Computed values

Within r²SCAN+D3(BJ), hexagonal Kr (P63/mmc, #194) is found to have a hole effective mass (harmonic mean over directions) of 2.256 m0.
Within LDA, monoclinic Ga2Al4P5As (Cm, #8) (ε_biax = +1% in the (001) plane) is found to have a hole effective mass (harmonic mean over directions) of 0.280 m0.
Ge4SeTe3 (Pm) (+1.6% uniaxial strain along [100], other dimensions held) was studied in r2SCAN, where its hole effective mass (harmonic mean over directions) equals 0.154 m0.
Within PBEsol, trigonal Lu3Cu3SeS5 (P31m, #157) is found to have a hole effective mass (harmonic mean over directions) of 0.384 m0.
Within GFN1-xTB (tight binding), 2H-WSe2 ([1-100]–[11-20] shear strain: +1.12%) is found to have a hole effective mass (harmonic mean over directions) of 0.770 m0, an E(ε) − E(0) of 0.587 meV per atom and a shear stress τ of 0.884 GPa. As measured, WSe2 (single layer, P63/mmc) has a hole mass of 0.54 m_e (monolayer, film, ARPES).
Within r2SCAN, tetragonal LiCoC4O4 (I-4m2, #119) is found to have a hole effective mass (harmonic mean over directions) of 2.618 m0.
carobbiite (KF) was studied in PBEsol (remark: doubtful), where its hole effective mass (harmonic mean over directions) equals 2.679 m0.
monoclinic ScGa2AlN4 (Pm, #6) ([100]–[010] shear strain: +6.75%) was studied in LDA (remark: doubtful), where its hole effective mass (harmonic mean over directions) equals 0.760 m0.
rhombohedral Cd2HgZn2Te5 (R3m, #160) was studied in r2SCAN, where its hole effective mass (harmonic mean over directions) equals 0.182 m0.
Within r2SCAN, trigonal Yb2O2S (P-3m1, #164) (pressure: 6 GPa) (remark: 4f levels left out) is found to have a hole effective mass (harmonic mean over directions) of 0.895 m0.
Within rSCAN, triclinic Mg2As2O7 (P-1, #2) is found to have a hole effective mass (harmonic mean over directions) of 3.979 m0 and a median optical transition energy of 11.09 eV.
tetragonal KAlSe2 (I4/mcm, #140) (+2.4% biaxial strain parallel to (001), zero out-of-plane strain) was studied in HLE17, where its hole effective mass (harmonic mean over directions) equals 1.710 m0 and its median optical transition energy equals 6.970 eV.